r2SCAN+rVV10 gives Tl4Nb2S11 (space group P-1) a lattice parameter a of 7.724 angstrom, a b of 8.868 angstrom, a unit-cell edge length c of 13.224 angstrom, a unit cell angle ∠(b, c) of 72.87 deg, a ∠(a, c) of 88.82 deg and an interaxial angle gamma of 85.92 deg.
r2SCAN-L gives sigma-Ta2Al (space group P4_2/mnm, No. 136) a lattice parameter a of 9.906 angstrom and a unit-cell edge length c of 5.205 angstrom. Experiment gives it a = 9.828, c = 5.232 Å (Nb2Al type).
optB86b-vdW predicts that corrosive sublimate (space group Pnma, No. 62) has a lattice parameter a of 12.639 angstrom, a b of 5.998 angstrom and a unit-cell edge length c of 4.298 angstrom. As measured, HgCl2 (Pnma) has a = 12.776, b = 5.986, c = 4.333 Å (on the paper's own axes).
r2SCANh predicts that EuIn2As2 (space group P63/mmc) has a lattice parameter a of 4.230 angstrom and a unit-cell edge length c of 17.944 angstrom. Measurements on EuIn2As2 (P63/mmc) find a = 4.207, c = 17.889 Å (hexagonal, single crystal, 90 K).
RPBE gives lanthanum copper oxysulfide (space group P4/nmm, No. 129) a lattice parameter a of 4.037 angstrom and a unit-cell edge length c of 8.687 angstrom. In the lab, LaCuOS (P4/nmm) shows a = 3.996, c = 8.517 Å (powder, X-ray diffraction).
B3LYP predicts that olivine-type cadmium orthogermanate has a lattice parameter a of 11.361 angstrom, a b of 6.668 angstrom and a unit-cell edge length c of 5.264 angstrom. Experimentally, it has a = 11.12, b = 6.57, c = 5.19 Å (diffraction, on the paper's own axes).
PBE+D3 predicts that barite (barium sulphate) has a lattice parameter a of 8.896 angstrom, a b of 5.483 angstrom and a unit-cell edge length c of 7.185 angstrom. Experiment gives it a = 8.881 Å (synchrotron powder XRD, on the paper's own axes).
PBE0 predicts that orthorhombic cobalt monophosphide has a lattice parameter a of 5.020 angstrom, a b of 3.213 angstrom and a unit-cell edge length c of 5.484 angstrom. Experimentally, CoP (Pnma) has a = 5.08, b = 3.28, c = 5.59 Å (powder X-ray diffraction, on the paper's own axes).
HSE gives LiBaB9O15 (space group R-3c, No. 167) a lattice parameter a of 11.056 angstrom and a unit-cell edge length c of 17.070 angstrom. Experiment gives it a = 10.982, c = 17.067 Å (diffraction).
vdW-DF3-opt2 predicts that zinc-blende BeS (space group F-43m) has a lattice parameter a of 4.853 angstrom. Measurements on it find a = 4.85 Å (zincblende, 298 K).
vdW-DF-cx gives Ba5(BO3)3F (space group Pnma, No. 62) a lattice parameter a of 7.570 angstrom, a b of 14.683 angstrom and a unit-cell edge length c of 10.268 angstrom. In the lab, Ba5(BO3)3F (Pnma) shows a = 7.608, b = 14.83, c = 10.287 Å (orthorhombic, Sr5(BO3)3F type, Pnma setting, X-ray diffraction, on the paper's own axes).
vdW-DF-cx gives δ-TaN (space group Fm-3m) a lattice parameter a of 4.386 angstrom. When it is measured, a = 4.336 Å (δ, NaCl type, 298 K).
GGA-PBE gives fluorite cadmium difluoride (space group Fm-3m, No. 225) a lattice parameter a of 5.479 angstrom. In experiments on it, a = 5.39 Å (cF12).
RPBE gives marcasite-type FeSe2 (space group Pnnm) a lattice parameter a of 4.844 angstrom, a b of 5.825 angstrom and a unit-cell edge length c of 3.629 angstrom. Experimentally, FeSe2 (Pnnm) has a = 4.8, b = 5.782, c = 3.583 Å (diffraction, on the paper's own axes).
RPBE predicts that NaAsSe2 (space group Pbca, No. 61) has a lattice parameter a of 6.064 angstrom, a b of 26.311 angstrom and a unit-cell edge length c of 12.569 angstrom. When it is measured, a = 5.83, b = 24.27, c = 11.82 Å (diffraction, on the paper's own axes).
GGA-PBEsol gives Hf2Au (space group I4/mmm, No. 139) a lattice parameter a of 3.209 angstrom and a unit-cell edge length c of 11.556 angstrom. In experiments on it, a = 3.231, c = 11.606 Å (X-ray powder diffraction).